First-principles data

Li2TeO4 (P4122) / r2SCAN+rVV10 / bulk modulus B0: 78 GPa
SrTh5Sb3 (I4/mmm) / r2SCAN+rVV10 / bulk modulus B0: 71 GPa
cubic AlCu2Sc (Fm-3m) / DFT (r2SCAN) / bulk modulus B0: 119 GPa
monoclinic GaTeI (P21/c) / r2SCAN+D4 / bulk modulus B0: 16 GPa
rhombohedral ZrHf2N2 (R-3m) / DFT (r2SCAN) / bulk modulus B0: 217 GPa
hexagonal Ir2CeBa3O9 (P63/mmc) / DFT (r2SCAN) / bulk modulus B0: 138 GPa
triclinic titanium dioxide (P-1) / DFT (r2SCAN) / bulk modulus B0: 85 GPa [lab value: TiO2 (rutile, P42/mnm): bulk modulus = 215.5 GPa (adiabatic, ultrasonic)]
ErTmAu2 (Fm-3m) / DFT (r2SCAN) / bulk modulus B0: 103 GPa
orthorhombic Al12Cd4BaTe3Se6S12 (Fmm2) / DFT (r2SCAN) / bulk modulus B0: 30 GPa
trigonal Mn3Ba2Rb2TeO12 (P-3m1) / r2SCAN+U / bulk modulus B0: 64 GPa
rhombohedral GaCuLa2O6 (R-3) / DFT (r2SCAN) / bulk modulus B0: 178 GPa
MnSi2O5 (C2/c) / r2SCAN+U / bulk modulus B0: 159 GPa
monoclinic MoKO3F (P21/m) / DFT (r2SCAN) / bulk modulus B0: 39 GPa
cubic PtTiSi (F-43m) / DFT-PBEsol / bulk modulus B0: 180 GPa
LiZnSi (P-6m2) / DFT (r2SCAN) / bulk modulus B0: 65 GPa
monoclinic ZnLa3SrLiSb2O12 (P21) / DFT (r2SCAN) / bulk modulus B0: 121 GPa
Ni2Zn3Sn (Fd-3m) / r2SCAN+rVV10 / bulk modulus B0: 125 GPa
cubic Ta3U (Fm-3m) / r2SCAN+rVV10 / bulk modulus B0: 171 GPa
monoclinic U2CaSrO8 (P21/m) / DFT (r2SCAN) / bulk modulus B0: 150 GPa
HgCd4S5 (R3m) / r2SCAN+rVV10 / bulk modulus B0: 63 GPa
monoclinic molybdenum trioxide (P2/c) / r2SCAN+U / bulk modulus B0: 35 GPa
cubic GaAgZrSc (F-43m) / DFT (r2SCAN) / bulk modulus B0: 102 GPa
HgAl2F6 (Fd-3m) / DFT (r2SCAN) / bulk modulus B0: 93 GPa
filled skutterudite Fe4LaP12 / DFT (r2SCAN) / bulk modulus B0: 164 GPa [lab value: bulk modulus = 150 GPa (powder, high-pressure synchrotron XRD)]